| Crystal | Symmetry | System | experiment | Method | Average volume per atom [A^3/atom] |
|---|---|---|---|---|---|
| Ba2LaTaO6 | R-3 | - | - | SevenNet-l3i5 (machine-learned potential) | 16.6 |
| Cd3S3Se2Zn2 | Cm | - | - | PBEsol | 23.6 |
| RbMnTe2 | I-4m2 | +1% biaxial strain in the (100) plane | - | PET-OMat-S (machine-learned potential) | 35.7 |
| MnCuPtGa intermetallic | F-43m | - | - | PBE | 14.2 |
| barium titanium oxide BaTiO2 | R3m | - | - | PBE | 18.4 |
| Bi3Te2Se | P3m1 | +0.5% biaxial strain in the (0001) plane | - | PET-OMat-S+D3(BJ) (machine-learned potential) | 32.5 |
| Gd2Ge2O7 | Fd-3m | - | Gd2Ge2O7 (P1): volume = 13.02 Å³/atom (diffraction) | PBE+U | 11.8 |
| magnesium cadmium zinc telluride MgCd2ZnTe4 | Pm | at a pressure of 4.5 GPa | - | PET-OMAD-S (machine-learned potential) | 29.6 |
| PbSSeZn | R3m | - | - | PET-MAD-S 1.6 (machine-learned potential) | 28.3 |
| In4GeTe7 | P-3m1 | - | - | rev-vdW-DF2 | 30.3 |
| AsBr3Ca2P2Si2 | Cm | - | - | MACE-MPA-0 (machine-learned potential) | 27.2 |
| CoNi3Al4 intermetallic | Im-3m | -1% biaxial strain parallel to (001) | - | MEAM (force field) | 11.9 |
| zirconium titanium niobium nitride ZrTi3NbN5 | I4mm | +2.4% biaxial strain parallel to (001) | - | r²SCAN | 10.8 |
| MoS3SeW | P3m1 | -2% biaxial strain parallel to (0001) | - | PBE+D3(BJ) | 17.3 |
| inverse perovskite barium lithium fluoride | - | - | - | AM05 | 12.7 |
| ClF4NSn2 | Pmmm | - | - | PBEsol | 20.2 |